Cs4Pb2SnGeI12 (Pm) by MS2 → calculated band gap 2.04 eV
Si3C2Ge (Imm2), (100) surface, 8.0 Å film by GGA-PBEsol → calculated band gap 0.20 eV
In$_4$B$_2$As$_5$P (P1) by GGA-PBEsol → calculated band gap 0.00 eV
GdPt3 (Pm-3m) by GGA-PBEsol → calculated band gap 0.00 eV
Al$_3$Sb$_2$P (I$\bar{4}$m2) by r²SCAN → calculated band gap 1.16 eV
In$_3$Al$_3$P$_2$Sb$_4$ (Cm) by r²SCAN (remark: doubtful: so small a gap may close between the k-points) → calculated band gap 0.07 eV
Ag3O4 (P21/c), (010) surface, 9.2 Å film by r2SCAN+D3(BJ) → calculated band gap 0.00 eV
Sr$_2$MgB$_2$S$_6$ (C2/m), (100) facet, 4.8 Å slab by HSE06@PBE → calculated band gap 3.02 eV
wurtzite GaN (P6$_3$mc), (10$\bar{1}$0) facet, 5.6 Å slab by LDA → calculated band gap 1.73 eV [experiment: bulk GaN (wurtzite, P63mc): band gap = 3.4 eV (optical)]
wurtzite AlN (P63mc) by GW (G0W0@PBE) → calculated band gap 5.62 eV [experiment: band gap = 6.2 eV (2H, direct)]
intermetallic CaAg (Cmcm), (001) facet, 11.7 Å slab by LDA → calculated band gap 0.00 eV
tungsten molybdenum telluride WMoTe$_4$ (Pmn2$_1$), 2D sheet, 1-layer by GGA-PBE → calculated band gap 0.00 eV
chalcopyrite CuInSe$_2$ (I$\bar{4}$2d) by HSE → calculated band gap 0.76 eV [experiment: band gap = 1.04 eV (chalcopyrite, 300 K)]
Sc4InN5 (C2/m), (110) surface, 12.1 Å film by HSEsol → calculated band gap 1.73 eV
Ag4I3Br (Pm-3m) by GGA-PBEsol (remark: doubtful: the gap is so narrow that the bands may be crossed or inverted) → calculated band gap 0.06 eV
MgCd$_3$S$_2$Se$_2$ (Cm), (010) facet, 6.3 Å slab by HSE06@PBE → calculated band gap 2.77 eV
TiTaGe$_2$Si$_2$ (F222), (110) facet, 8.5 Å slab by LDA → calculated band gap 0.00 eV
ZnCdTi3O8 (R3m) by WC → calculated band gap 1.80 eV
calcium cadmium phosphide CaCd$_2$P$_2$ (P$\bar{3}$m1), (11$\bar{2}$0) facet, 4.3 Å slab by PBE0@PBE → calculated band gap 2.43 eV [experiment: bulk CaCd2P2 (P-3m1): band gap = 1.58 eV (powder, photoluminescence)]
2H-WTe$_2$ (P6$_3$/mmc), 2D sheet, 3-layer by HSE06@PBE → calculated band gap 1.25 eV [experiment: WTe2 (1T', 6-layer polytype): band gap = 0.06 eV (quantum spin Hall monolayer on bilayer graphene/6H-SiC, ARPES)]
alpha-quartz SiO$_2$ by GGA-PBEsol → calculated band gap 5.70 eV [experiment: band gap = 9.0 eV (quartz, approximate)]
W$_2$Mo$_2$Se$_3$STe$_4$, 2D sheet by revPBE → calculated band gap 1.22 eV
zinc-blende SiGe (F$\bar{4}$3m) by r²SCAN → calculated band gap 0.78 eV [experiment: Si0.5Ge0.5 (alloy, amorphous): optical gap = 1.45 eV (film, hydrogenated a-Si,Ge:H, about 50 at.% Ge, glow discharge, Tauc plot)]
HfSSe (C2/m), 2D sheet, 3-layer by LDA → calculated band gap 0.34 eV